We ran PBEsol on Ge: germanium with 2 C and 1 P added, and 4 Ge removed, in charge state +1, structure 8ca79b and found that its energy referenced to the starting point is -0.05 eV. When Al2MgS4 (Fd-3m) is calculated with r2SCAN+rVV10, the volume is 19 Å³ per atom. In experiments on Al2MgS4 (Pnma), the volume is 19.10 Å³/atom (diffraction). When Pb2PtRhRb (I-4m2) is calculated with DFT-PBE, the calculated band gap is 0.0 eV. When a (103)-oriented surface of Ni2ThGe2 (I4/mmm) is calculated with RPBE, the Ead of H using RPBE is 0.01 eV, the CO adsorption energy using the revised PBE functional of Hammer, Hansen and Nørskov is -1.08 eV and the relative adsorption energy Ead(H) − Ead(CO) at the RPBE level is 1.09 eV.